[PBEsol] Li2AgSb in #216: V/N = 17.6 Å3/atom; vs observed: volume 17.83 Å³/atom (diffraction)
[MACE-MPA-0 (machine-learned potential)] Be5CoO6 in #8 (remark: not the ground state): V/N = 7.9 Å3/atom
[SevenNet-0 (machine-learned potential)] Al2GaNAs2 in #71, at p = 2 GPa: V/N = 14.8 Å3/atom
[PET-MAD-S 1.6 (machine-learned potential)] GeSi2O6 in #5, +1% (001) biaxial strain: V/N = 13.2 Å3/atom